{"compound": "Mg5LaAg4", "space_group": "P4/mmm", "method": "LDA", "DOS within ~0.2 eV of E_F [states/eV per atom]": 0.468}
{"compound": "MgCdSSe(010) surface", "space_group": "No. 6", "system": "10.4 Å thick", "method": "mBEEF", "ionisation energy [eV]": 6.5}
{"compound": "KZn₄P₃(112̄0) surface", "space_group": "No. 166", "system": "6.0 Å thick", "method": "HSE", "mean nearest-neighbor separation [Å]": 2.475, "slab thickness d between the centres of the outermost atoms [Å]": 4.885, "minimum atomic pair distance r_min [Å]": 2.290}
{"compound": "WSTe", "system": "neutral S-on-W antisite (6-fold site) in a sheet, 36-atom cell", "method": "r²SCAN", "ionisation energy [eV]": 4.9}
{"compound": "TlCuF₃", "space_group": "No. 140", "system": "neutral fluorine monovacancy (2-fold site), periodic cell with 30 atoms", "method": "r²SCAN", "DOS within ~0.4 eV of E_F [states/eV per atom]": 0.300}
{"compound": "CaNbB₄(112̄0) surface", "space_group": "No. 191", "system": "7.7 Å thick", "method": "LDA", "remark": "doubtful: it includes the strain energy of another functional's geometry", "surface energy γ [J/m2]": 3.1}
{"compound": "Ba₃Mg₂(101) surface", "space_group": "No. 123", "system": "8.4 Å thick", "method": "PET-OMAD-S (machine-learned potential)", "surface energy γ [J/m2]": 0.4}
{"compound": "stannite-type Cu₂CdGeTe₄", "system": "substitutional cobalt on the copper site, substituted fraction x = 1/8", "method": "r²SCAN", "lattice parameter along the a axis [Å]": 6.195, "unit-cell parameter c [Å]": 12.03, "mean dopant-site bond length (CN = 4) [Å]": 2.573, "atomic volume change ΔΩ/Ω_0 [%]": 0.628}
{"compound": "Ru₄RhAl₅(110) surface", "space_group": "No. 83", "system": "9.4 Å thick", "method": "HISS", "work function φ [eV]": 4.2}
{"compound": "TiSiC₂(112̄0) surface", "space_group": "No. 156", "system": "9.7 Å thick", "method": "GLLB-SC", "computed minimum direct band gap [eV]": 1.992}
{"compound": "YScSe₂O₆F₂", "space_group": "No. 6", "method": "HSE", "formation energy from the elements [eV atom⁻¹]": -2.5}
{"compound": "La₂PTe", "space_group": "No. 160", "method": "r²SCAN+SOC", "DOS within ~0.2 eV of E_F [states/eV per atom]": 0.623, "⟨v_F⟩ [10⁵ m/s]": 3.170}
{"compound": "Nb₁₀Sn₇", "space_group": "No. 162", "system": "neutral interstitial niobium, periodic cell with 34 atoms", "method": "r²SCAN", "DOS within ~0.4 eV of E_F [states/eV per atom]": 0.583}
{"compound": "LuHCl", "system": "neutral hydrogen monovacancy in a sheet, 24-atom supercell, referenced to the pure elements", "method": "vdW-DF2", "remark": "doubtful: it includes the strain energy of another functional's geometry", "E_form [eV]": 0.6}
{"compound": "La₂Fe₃(101̄0) surface", "space_group": "No. 164", "system": "10.5 Å thick", "method": "r²SCAN", "net spin moment [μ_B/atom]": 1.0}
{"compound": "VTaNbC₃", "space_group": "No. 156", "system": "neutral tantalum-on-niobium antisite defect (site 2 of 2), periodic cell with 48 atoms", "method": "r²SCAN", "mean outward displacement of first-shell atoms from the defect site [Å]": -0.013}
{"compound": "VPdTe4", "system": "Fe substituting for V in a sheet, 1 in 6", "method": "r²SCAN", "remark": "doubtful", "substitution energy [eV]": 1.4}
{"compound": "BaSrPdAl(112̄0) surface", "space_group": "No. 160", "system": "11.0 Å thick", "method": "GGA-PBEsol", "DOS within ~0.2 eV of E_F [states/eV per atom]": 0.911}
{"compound": "Cu2HgSnTe4", "space_group": "I-42m", "system": "Si substituting for Te, 1 in 16", "method": "HSE", "computed energy gap between occupied and unoccupied states [eV]": 0.000}
{"compound": "TiTe₅", "space_group": "No. 63", "system": "sheet, 1L", "method": "r²SCAN+D3(BJ)", "formation energy from the elements [eV atom⁻¹]": -0.3}
{"compound": "Ag₂Ga₄As₂SeS₃", "space_group": "No. 5", "method": "HSE", "computed bandgap energy [eV]": 1.1}
{"compound": "Zr₄Ru₇Ge₆", "space_group": "No. 229", "system": "substitutional silicon on the germanium site, substituted fraction x = 1/12", "method": "GGA-PBEsol", "DOS within ~0.4 eV of E_F [states/eV per atom]": 0.589}
{"compound": "Ca2PbBr6", "system": "neutral Ca vacancy in a sheet, 27-atom cell", "method": "HSE", "computed largest gap near E_F [eV]": 3.067, "computed energy gap between occupied and unoccupied states [eV]": 1.227}
{"compound": "NaNiO₂(100) surface", "space_group": "No. 59", "system": "4.2 Å thick", "method": "HSE12", "remark": "doubtful: this k-mesh is coarse for a metal", "ionisation energy [eV]": 5.2}
{"compound": "CaPdAgSi₂(100) surface", "space_group": "No. 119", "system": "4.2 Å thick", "method": "GGA-PBEsol", "work function φ [eV]": 3.8}
{"compound": "Ni₂Mo₃O₈", "space_group": "No. 186", "system": "substitutional hydrogen on the oxygen site (next to 2 Mo and 2 Ni), substituted fraction x = 1/16", "method": "r²SCAN", "remark": "doubtful: the cells may differ in a second way, such as a distortion that only some of them made, so their differences needn't come from the stated change", "computed energy gap between occupied and unoccupied states [eV]": 0.097}
{"compound": "YTaN₂O(110) surface", "space_group": "No. 26", "system": "12.5 Å thick", "method": "HSE", "computed minimum direct band gap [eV]": 3.545, "lab value": "bulk YTaN2O (alloy, Pnma): band gap 2.1 eV (diffuse reflectance)"}
{"compound": "CaZn₂AlSi(100) surface", "space_group": "No. 119", "system": "8.0 Å thick", "method": "HSE", "computed bandgap energy [eV]": 0.0}
{"compound": "Ag₃PSe₄", "space_group": "No. 218", "system": "substitutional silicon on the phosphorus site, substituted fraction x = 1/4", "method": "r²SCAN", "lattice parameter along the a axis [Å]": 7.246, "mean dopant-site bond length (CN = 4) [Å]": 2.272, "atomic volume change ΔΩ/Ω_0 [%]": -0.522}
{"compound": "Hf₂NiGe₂(010) surface", "space_group": "No. 12", "system": "7.8 Å thick", "method": "SG4", "DOS within ~0.2 eV of E_F [states/eV per atom]": 0.777}
{"compound": "Sc₂NiIn(110) surface", "space_group": "No. 123", "system": "9.0 Å thick", "method": "r²SCAN", "work function φ [eV]": 3.8}
{"compound": "Tl₃InSc₄O₈", "space_group": "No. 6", "method": "HSE", "computed bandgap energy [eV]": 2.5}